First-principles data

* Cr5Te8 in P-3m1, #164: DFT-PBE mean atomic volume 25.5 Å^3/atom
* 2H-WSe2 in P63/mmc, #194, -4.5% uniaxial strain along [0001]: DFT (LDA) mean atomic volume 18.8 Å^3/atom; vs observed: unstrained WSe2 (P63/mmc): volume 20.26 Å³/atom (diffraction)
* wurtzite InP in P63mc, -1% biaxial strain in the (0001) plane: PET-OMAD-S+D3(BJ) (machine-learned potential) mean atomic volume 24.4 Å^3/atom; vs observed: unstrained InP (F-43m): volume 25.41 Å³/atom (diffraction)
* NbVN2 in P-6, +3% biaxial strain in the (0001) plane: DFT (r2SCAN) mean atomic volume 10.2 Å^3/atom
* PbCaZr2O6 in P4/mmm, #123: SevenNet-0 (machine-learned potential) mean atomic volume 14.6 Å^3/atom
* VAlS3 in R32, #155: DFT-PBEsol mean atomic volume 16.8 Å^3/atom
* NiCu in Pmma, #51: MEAM (force field) mean atomic volume 11.4 Å^3/atom
* MnP2FeO6 in R3, #146, -1.5% biaxial strain in the (0001) plane: DFT-PBE mean atomic volume 15.3 Å^3/atom
* ZrMoO5 in I4mm, #107: DFT-PBEsol mean atomic volume 19.1 Å^3/atom
* BiSbO3 in R-3: DFT-PBEsol mean atomic volume 15.5 Å^3/atom
* Ga4AlN5 in I-4m2, #119, -0.75% biaxial strain in the (100) plane: SevenNet-l3i5 (machine-learned potential) mean atomic volume 11.4 Å^3/atom
* YAlO3 in R32, -2% biaxial strain in the (0001) plane: MACE-MPA-0 (machine-learned potential) mean atomic volume 11.5 Å^3/atom; vs observed: unstrained YAlO3 (P63/mmc): volume 12.34 Å³/atom (diffraction)
* wurtzite AlN in P63mc: DFT (LDA) mean atomic volume 10.3 Å^3/atom; vs observed: volume 10.43 Å³/atom (diffraction)
* CuIn in R-3m, #166, at 15 GPa: DFT-PBE mean atomic volume 15.9 Å^3/atom
* NaYBi6 in P4/mmm, #123, -2% biaxial strain in the (001) plane: PET-OMAD-S (machine-learned potential) mean atomic volume 28.8 Å^3/atom
* Eu3Y7RhCd3 in P63/mmc, #194: PBE+U mean atomic volume 30.1 Å^3/atom
* RuPdNiSi6 in P3m1, #156: PET-OMat-S (machine-learned potential) mean atomic volume 14.9 Å^3/atom
* Sr4Bi3 in I-43d, #220, +2.4% uniaxial strain along [111]: DFT-PBEsol mean atomic volume 36.4 Å^3/atom; vs observed: unstrained Sr4Bi3 (I-43d): volume 36.81 Å³/atom (diffraction)
* BaMn2Ga2O6 in I-42m: PBE+U mean atomic volume 17.9 Å^3/atom
* GaAlAsSb in P3m1, #156: MACE-MPA-0 (machine-learned potential) mean atomic volume 26.6 Å^3/atom
* SnGe6Si in R3m, #160: PET-OMAD-S (machine-learned potential) mean atomic volume 23.9 Å^3/atom
* W2TiN3 in P-6m2, #187: DFT-PBEsol mean atomic volume 9.9 Å^3/atom
* M'-type YTaO4: PET-OMat-S (machine-learned potential) mean atomic volume 12.6 Å^3/atom; vs observed: volume 12.22 Å³/atom (diffraction)
* VNbSi2 in Pmmm, #47: MACE-MPA-0 (machine-learned potential) mean atomic volume 14.5 Å^3/atom